Q: What does GGA-PBEsol give for MgHgS2 [I-42d] (remark: doubtful)?
A: The mean electronic relative permittivity is 6.224 and the long-wavelength refractive index (mean over directions) is 2.495.

Task: estimate the r²SCAN result for CsLiSnBr4Cl2 [C2] (remark: without LO-TO splitting).
Answer: highest zone-center phonon 293 cm⁻¹

Task: estimate the r2SCAN+D3(BJ)-ATM result for YFI2 [P63/mmc] ((11-20) in-plane biaxial strain of +3%, no out-of-plane cell relaxation).
Answer: computed band gap 3.08 eV

Q: What does rVV10 give for NbSnS2Se2 [P-1]?
A: The volume is 24.1 Å³ per atom.

Q: What does r²SCAN give for Sc5RuAl4 [P4/mmm]?
A: The formation energy is -0.56 eV per atom.

Q: What does r2SCAN+D3(BJ)-ATM give for LaTaO4 [Cmc21] (-3.6% biaxial strain in the (010) plane)?
A: The mean electronic relative permittivity is 4.661 and the long-wavelength refractive index (mean over directions) is 2.159.
In the lab, unstrained LaTaO4 (monoclinic P21/c) shows an electronic permittivity of 4.63 (ceramic, 300 K, infrared reflectivity fit).

Task: estimate the r²SCAN result for Li2InGaTe4 [I-4] (at 8 GPa).
Answer: volume 26.3 Å³ per atom

Q: What does HSE03 give for ZrIrCuIn [F-43m]?
A: The computed band gap is 0.00 eV.